Computed values

SnNi3Y3 in Cmcm | PBEsol+DMFT | largest lasting moment of a d shell in the paramagnet 0.055 μB | largest instantaneous moment of a d shell 1.013 μB | mass enhancement of the quasiparticles 1.155
Ga4Ag2YCa in Amm2 | LAK | density of states within about 0.2 eV of the Fermi level 0.292 states/eV per atom
PbMg5S6 in P3m1 | LDA (remark: doubtful: it includes the strain energy of another functional's geometry) | formation energy -1.2 eV per atom
full-Heusler Fe2MnSi | optPBE-vdW | density of states within about 0.4 eV of the Fermi level 0.816 states/eV per atom | spin polarisation near the Fermi level 85.90 % | largest spin moment on one atom 2.439 μB
Tl4Fe3Mn2 in P-3m1, under 12 GPa | PBEsol+SOC | density of states within about 0.2 eV of the Fermi level 0.695 states/eV per atom | largest spin moment on one atom 3.184 μB | largest orbital moment on one atom, in size 0.184 μB
Ti2TaMn3 in P4/mmm | MACE-MPA-0 (machine-learned potential) | shear modulus (Hill average) 83.26 GPa | Young's modulus (Hill average) 219.3 GPa | elastic constant C11 371.2 GPa | elastic constant C12 117.8 GPa | elastic constant C13 115.1 GPa | elastic constant C33 361.3 GPa
Zn3Cd5Se6Te2 in R3m | r²SCAN+D3(BJ) | formation energy -0.7 eV per atom
SbNS2Cl6 in Immm | mBEEF | computed smallest direct gap 2.216 eV
Hf4N2AsS in P-6m2 | r2SCAN | formation energy -1.6 eV per atom
Sr4MgZn3Ge4 in C2/m | r2SCAN | density 4.739 g/cm³ | mean distance to the nearest neighbour 2.802 Å | lattice constant a 15.29 Å | lattice constant b 8.835 Å | lattice constant c 11.76 Å | β of the conventional cell 130.5 °
Ni3As2O8 in P-1 | r²SCAN+rVV10 | largest spin moment on one atom 1.705 μB
CsGeO6Br in P312 | MACE-MPA-0 (machine-learned potential) (remark: without LO-TO splitting) | highest zone-center phonon 653 cm⁻¹
hexagonal CrSi2, (0001) in-plane biaxial strain of +1.5% | r2SCAN | energy relative to the unstrained cell 7.277 meV/atom | mean in-plane stress, positive in tension 6.493 GPa
GeSe in P63/mmc, +1.2% biaxial strain in the (10-10) plane | PBEsol | density of states within about 0.2 eV of the Fermi level 0.255 states/eV per atom | mean Fermi velocity 5.153 10⁵ m/s | energy relative to the unstrained cell 1.842 meV/atom | mean in-plane stress, positive in tension 1.245 GPa
Nb6C5As in P-31m | MS2 | density of states within about 0.4 eV of the Fermi level 0.467 states/eV per atom
Ir2Pb5 in C2/c, on the lattice of Ir2In5 | OFR2 | computed band gap 0.0 eV
Mo3RuIrPt in Amm2 | PBEsol | volume 15 Å³ per atom
Mo2TiSi3Ge3 in C2, +2.4% strain along [010], no Poisson relaxation | r2SCAN | mean distance to the nearest neighbour 2.569 Å | shortest distance from Si to its first shell of neighbours 2.557 Å | longest distance from Si to its first shell of neighbours 2.875 Å
TiLi2Br6 in P-31m | HSE06+D3(BJ) (remark: doubtful) | electron effective mass 3.22 electron masses
CuBa2O3 in Immm, (001) in-plane biaxial strain of +1.2% | PBEsol | computed band gap 0.0 eV
Al3CoHf2 in P6_3/mmc | MACE-MPA-0 (machine-learned potential) | shear modulus (Hill average) 75.09 GPa | Young's modulus (Hill average) 189.3 GPa | elastic constant C11 223.5 GPa | elastic constant C12 78.27 GPa | elastic constant C13 89.96 GPa | elastic constant C33 220.9 GPa
Zn3BaSi in P4/nmm | PBEsol+SOC | density of states within about 0.2 eV of the Fermi level 0.454 states/eV per atom
rock-salt InAs in Fm-3m, under 4 GPa | r2SCAN | volume 22 Å³ per atom; vs measured: InAs (F-43m) at ambient pressure: volume = 27.79 Å³/atom (diffraction)
CrKCs2BrCl5 in I4mm | SevenNet-l3i5 (machine-learned potential) (remark: without LO-TO splitting) | highest zone-center phonon 294 cm⁻¹